Calculated properties

Calculations on Cl3 Cu1 Ni1 (#167) with DFT-r2SCAN yield an average volume per atom of 18.4 Å³ per atom. With r2SCAN+rVV10, we obtain for ReSbTe (C2/m) an average volume per atom of 24.6 Å³ per atom. With DFT-r2SCAN, we obtain for Li2 O3 Ti1 (#71) an average volume per atom of 8.5 Å³ per atom. In experiments on Li2 O3 Ti1 (C2/c), the volume is 8.86 Å³/atom (diffraction). Calculations on Nd1 Te3 (#63) with r2SCAN+rVV10 yield an average volume per atom of 31.5 Å³ per atom. Experiment gives Nd1 Te3 (Ama2) a volume of 30.64 Å³/atom (diffraction). With DFT-r2SCAN, we obtain for As2 Hf1 Mn6 Sn4 (#191) an average volume per atom of 18.3 Å³ per atom. Calculations on Fe1 O4 Ta1 (#113) with r2SCAN+U yield an average volume per atom of 11.1 Å³ per atom. Calculations on Cu2Fe2TeSeS2 (C2) with DFT-PBEsol yield an average volume per atom of 19.2 Å³ per atom. Calculations on Ac2 Mg1 O6 Si1 (#225) with DFT-HSE06 yield an average volume per atom of 11.6 Å³ per atom. With DFT-r2SCAN, we obtain for LaNi5 (F-43m) an average volume per atom of 14.0 Å³ per atom. As measured, LaNi5 (P6/mmm) has a volume of 14.42 Å³/atom (diffraction). Calculations on As2 Be4 K1 Se2 (#38) with rev-vdW-DF2 yield an average volume per atom of 21.1 Å³ per atom. With DFT-PBE, we obtain for CrB-type NdGa an average volume per atom of 26.5 Å³ per atom. In experiments on NdGa (Cmcm), the volume is 26.04 Å³/atom (diffraction). Calculations on As2 B1 K1 Li2 (#139) with DFT-r2SCAN yield an average volume per atom of 22.4 Å³ per atom. Calculations on Cu2 Mg1 S4 Si1 (#63) with DFT-r2SCAN yield an average volume per atom of 19.5 Å³ per atom. In the lab, Cu2 Mg1 S4 Si1 (Pmn21) shows a volume of 18.83 Å³/atom (293 K, diffraction). Calculations on O3-LiCrO2 with DFT-r2SCAN yield an average volume per atom of 8.7 Å³ per atom. When it is measured, the volume is 8.76 Å³/atom (diffraction). With r2SCAN+rVV10, we obtain for Bi1 In2 Po2 (#164) an average volume per atom of 38.2 Å³ per atom. With DFT-r2SCAN, we obtain for Fe2 Mn2 O5 (#12) an average volume per atom of 10.9 Å³ per atom. With r2SCAN+rVV10, we obtain for filled skutterudite YOs4P12 an average volume per atom of 15.4 Å³ per atom. With r2SCANh, we obtain for cubic antiperovskite Ca3AsN an average volume per atom of 21.3 Å³ per atom. Measurements on Ca3AsN (Pnma) find a volume of 21.54 Å³/atom (diffraction). Calculations on Pt2 Te3 (#148) with optB86b-vdW yield an average volume per atom of 24.6 Å³ per atom. In experiments on Pt2 Te3 (R-3m), the volume is 23.54 Å³/atom (diffraction). Calculations on B2 Ce1 Os2 (#70) with DFT-r2SCAN yield an average volume per atom of 14.9 Å³ per atom. With r2SCAN+rVV10, we obtain for Ca3C6ICl5 (R3m) an average volume per atom of 21.4 Å³ per atom. Calculations on CaAlBO4 (Pnma) with DFT-r2SCAN yield an average volume per atom of 10.1 Å³ per atom. When CaAlBO4 (Ccc2) is measured, the volume is 12.89 Å³/atom (diffraction). Calculations on In2 S4 Si1 (#82) with DFT-r2SCAN yield an average volume per atom of 25.9 Å³ per atom. Calculations on CsPdAuCl6 (F-43m) with r2SCAN+rVV10 yield an average volume per atom of 26.7 Å³ per atom. With DFT-r2SCAN, we obtain for Be1 Ni3 Si4 (#160) an average volume per atom of 11.9 Å³ per atom. With DFT-r2SCAN, we obtain for GdCoIr2B2 (Cmmm) an average volume per atom of 12.5 Å³ per atom. With r2SCAN+rVV10, we obtain for Cl5 Mo1 Na1 O1 (#1) an average volume per atom of 24.4 Å³ per atom. With DFT-r2SCAN, we obtain for As1 Ga1 Ir2 Nb2 (#115) an average volume per atom of 17.9 Å³ per atom. Calculations on Ag1 B5 S8 (#44) with DFT-r2SCAN yield an average volume per atom of 14.8 Å³ per atom. With r2SCAN+U, we obtain for beta-CrO(OH) (#31) an average volume per atom of 7.8 Å³ per atom. Experiment gives CrO(OH) (Pmn21) a volume of 7.82 Å³/atom (diffraction). With DFT-r2SCAN, we obtain for Na1 O2 Yb1 (#166) an average volume per atom of 13.2 Å³ per atom. Calculations on cinnabar HgTe with DFT-PBE yield an average volume per atom of 33.8 Å³ per atom. When HgTe (F-43m) is measured, the volume is 33.50 Å³/atom (diffraction).